Computed values

alpha-Fe2O3 (space group R-3c)
functional: vdW-DF3-opt2
volume: 9.8 Å³ per atom
lab value: volume 10.06 Å³/atom (diffraction)

hexagonal CeNi$_{2}$Al$_{3}$ (space group P6/mmm, hexagonal)
functional: r2SCAN
volume: 16.1 Å³ per atom

Cu12Sb4S13 (space group I-43m)
functional: r2SCAN-L
volume: 19.1 Å³ per atom
lab value: volume 19.00 Å³/atom (295 K, diffraction)

tetragonal Sm$_{2}$Ti$_{2}$O$_{5}$S$_{2}$ (space group I4/mmm, tetragonal)
functional: revTPSS
volume: 15.3 Å³ per atom
lab value: volume 15.22 Å³/atom (diffraction)